{"formula": "Nowotny–Juza LiCdP", "case": "structure relaxed at the r²SCAN level", "xc": "DD-r2SCANH with spin-orbit coupling", "computed least direct gap [eV]": 1.59, "measured": "band gap = 1.3 eV (half-Heusler)"}
{"formula": "CsHoZnTe3", "sg": "Cmcm", "xc": "rVV10", "remark": "4f levels left out", "computed least direct gap [eV]": 1.25, "measured": "band gap = 2.12 eV (orthorhombic, approximate)"}
{"formula": "SbSBr", "sg": "Pnma", "xc": "PBEsol", "computed least direct gap [eV]": 1.71, "measured": "band gap = 2.2 eV"}
{"formula": "Rb2Cu2TiS4", "sg": "P42/mcm", "case": "structure relaxed at the r²SCAN level", "xc": "LC-ωPBE", "computed least direct gap [eV]": 7.77}
{"formula": "rock-salt YN", "sg": "Fm-3m", "case": "on the r2SCAN structure", "xc": "evGW0", "computed least direct gap [eV]": 1.59, "measured": "smallest direct gap = 1.45 eV (powder, optical absorption edge)"}
{"formula": "cadmium ferrite (CdFe2O4)", "xc": "rev-vdW-DF2", "computed least direct gap [eV]": 0.47, "measured": "CdFe2O4 (alloy, Fd-3m): smallest direct gap = 2.1 eV (film, 130 nm, optical absorption)"}
{"formula": "Ni3V2O8", "sg": "Cmce", "xc": "HSE06+D3", "remark": "D3 may have made this false", "computed least direct gap [eV]": 4.13, "measured": "band gap = 2.35 eV (Kagome staircase, commensurate antiferromagnetic state, single crystal, 1.6 K, optical absorption)"}
{"formula": "TlPbI3", "sg": "Cmcm", "case": "at the r2SCAN+rVV10 geometry", "xc": "PBE0", "computed least direct gap [eV]": 3.43, "measured": "band gap = 2.3 eV"}